## PtPd5V2 (I4/mmm)
r2SCAN results
remark: not the ground state
net magnetization: 0.35 μB per atom

## copper aluminum disulfide (CuAlS2) (P-4m2)
PET-OMAD-S (machine-learned potential) results
V/N: 18.0 Å³/atom
experimental value: CuAlS2 (I-42d): volume = 18.38 Å³/atom (diffraction)

## Sn2Cs2Cl5I (Amm2), under biaxial strain of +1% in the (001) plane
HSE06 results
computed minimum direct band gap: 2.025 eV
energy relative to the unstrained structure: 1.086 meV/atom
average in-plane stress (σxx + σyy)/2 (tensile > 0): 0.441 GPa

## Ni2HfGe (P63/mmc)
r2SCAN results
ΔEf: -0.62 eV per atom

## Zn2Y (P-62m)
SevenNet-0 (machine-learned potential) results
ΔEf: -0.37 eV per atom
experimental value: Zn2Y (Imma): formation enthalpy = -143.8 kJ/mol (powder, 298 K, zinc vapour pressure by dew point)

## TaRh4Al5 (P4/mmm)
r2SCAN results
300 K lattice-scattering resistivity in the basal plane: 12.08 uOhm cm
e-ph resistivity at room temperature (I ∥ c): 16.68 uOhm cm
λep: 0.195
mean free path le of conduction electrons at room temperature: 20.36 nm

## Cd3Pt2Sr (P6/mmm)
SevenNet-l3i5 (machine-learned potential) results
V/N: 23.0 Å³/atom

## SnZr2S6 (C2/m)
r²SCAN+D3(BJ) results
computed band gap: 0.96 eV

## RbH2SI (Pmma)
PBEsol results
remark: without LO-TO splitting
top zone-centre optical mode: 2361 cm^-1

## CoPSe (P213)
PBEsol results
V/N: 14.0 Å³/atom

## Au3In (Pmmn), +1.5% biaxial strain in the (001) plane, other dimensions held
r2SCAN results
mean nearest-neighbor separation: 2.942 Å
shortest center-to-vertex distance in the In coordination polyhedron: 2.946 Å
maximum first-shell In–neighbour separation r_max: 3.056 Å

## Pb2CaBr2Cl4 (Cm)
r²SCAN+rVV10 results
V/N: 30.8 Å³/atom